Within optB88-vdW, hexagonal CuHfGe (space group #194) is found to have a mean density of states in a window of roughly ±0.2 eV centred on E_F of 0.359 states/eV per atom.

trigonal HfSiC2 (space group #156) (-0.5% uniaxial strain along [0001]) was studied in PET-OMAD-S+D3(BJ) (machine-learned potential), where its volume equals 12.8 Å³/atom.

Within BLYP, tetragonal AuPd2 (space group #139) is found to have a volume of 17.4 Å³/atom.

trigonal ZrSi2O6 (space group #162) was studied in PBEsol, where its Debye temperature (elastic) equals 858.4 K.

Within PET-OMat-S (machine-learned potential), tetragonal Sc7ZrAs4 (space group #121) is found to have a bulk modulus B of 86 GPa.

Cu6ZnGa (space group P-6m2) was studied in SCAN+rVV10, where its volume equals 11.7 Å³/atom.

monoclinic yttrium niobate (space group #13) was studied in LDA, where its direction-averaged hole mass m_h (harmonic mean) equals 1.743 mₑ.

Within r2SCANh, orthorhombic barium orthosilicate (space group #70) is found to have a volume of 17.4 Å³/atom. Experiment gives Ba2SiO4 (Pnma) a volume of 15.84 Å³/atom (diffraction).

Within LDA, rhombohedral Al3Ga2P3Sb2 (space group #160) (remark: doubtful: it includes the strain energy of another functional's geometry) is found to have a formation energy from the elements of -0.31 eV per atom.

Within BLYP, KLi2VO4 (space group I-42m) is found to have a mean high-frequency relative permittivity of 3.135, a directionally averaged long-wavelength refractive index of 1.771 and a birefringence (n_e − n_o) of 0.041.

Li3OI (space group Pm-3m) was studied in OFR2, where its effective mass of electrons equals 0.34 mₑ.

MgTiRhIn (space group F-43m) was studied in PBEsol (remark: doubtful), where its static dielectric constant equals 42.9.

Within PBEsol, trigonal V6CN2 (space group #162) (on the lattice of Ta6CN2) is found to have a phonon resistivity ρ_ph perpendicular to c at T = 300 K of 108.7 μΩ cm, a phonon resistivity ρ_ph parallel to c at T = 300 K of 61.65 μΩ cm, a dimensionless electron–phonon coupling λ_el-ph of 0.565 and an electron mean free path at 300 K of 1.965 nm.

InAl2GaAs2Sb2 (space group Pm) (-0.75% biaxial strain in the (010) plane) was studied in GW (G0W0@r2SCAN), where its theoretical E_g (direct) equals 0.896 eV.

Within PBEsol, hexagonal In2Mg (space group #189) is found to have a phonon resistivity ρ_ph perpendicular to c at T = 300 K of 12.51 μΩ cm, a phonon resistivity ρ_ph parallel to c at T = 300 K of 12.63 μΩ cm, a dimensionless electron–phonon coupling λ_el-ph of 0.857 and an electron mean free path at 300 K of 6.995 nm.

rhombohedral Ag5W (space group #155) was studied in LDA, where its formation energy from the elements equals 0.55 eV per atom.